First-principles data

B₃N₂P (I4̄m2), -1.5% biaxial strain in the (110) plane
functional: DFT-r2SCAN
volume: 7 Å³/atom

Al₅Ir (Pmmm), +0.8% biaxial strain in the (010) plane
functional: DFT-HSE06
volume: 15 Å³/atom

scandium(III) sulfide (Fddd)
functional: DFT-PBEsol
volume: 21 Å³/atom

InLiNa₂Br₂Cl₄ (P1), -0.8% uniaxial strain along [100]
functional: PET-OMat-S (machine-learned potential)
volume: 28 Å³/atom

ordered MgS₀.₅Te₀.₅ (P3m1)
functional: DFT-r2SCAN
volume: 28 Å³/atom

ordered Si₀.₇₅Ge₀.₂₅C (P4̄3m)
functional: AM05
volume: 11 Å³/atom

SrCaLi2HfSe5 (Cm)
functional: BEEF-vdW
volume: 24 Å³/atom

SnCdNaK (F4̄3m)
functional: PET-MAD-S 1.6 (machine-learned potential)
volume: 27 Å³/atom

Rh₃Ti (Pm3̄m), +1.5% uniaxial strain along [001]
functional: rSCAN
volume: 14 Å³/atom
experiment: unstrained Rh3Ti (Pm-3m): volume 13.96 Å³/atom (diffraction)

SnAg₂MgS₄ (I4̄2m)
functional: r2SCAN+D3(BJ)
volume: 23 Å³/atom

Ir2PdZn4 (I4/mmm)
functional: BEEF-vdW
volume: 16 Å³/atom

Tl₂GaZr (I4/mmm)
functional: DFT (LDA)
volume: 20 Å³/atom